MgC2 (P4_2/mnm), -0.8% (001) biaxial strain
functional: MGGAC
median photon energy of the optical transitions: 7.576 eV

Al2NiCo3 (Cm), -0.8% (100) biaxial strain
functional: r²SCAN
net spin moment: 0.8 Bohr magnetons per atom

Al4CoU (P-62m), [0001] axis strained uniaxially by +3%
functional: PBEsol
mean atomic volume: 16 A^3/atom
experiment: unstrained Al4CoU (P-62m): volume = 16.61 Å³/atom (293 K, diffraction)

ordered Mg0.2Zn0.8S0.2Se0.8 (R3m), under biaxial strain of +1.5% in the (10-10) plane, other dimensions fixed
functional: PBEsol
m_h* (harmonic average over directions): 0.304 mₑ
strain energy per atom: 4.170 meV per atom
average in-plane stress (tensile positive): 2.082 GPa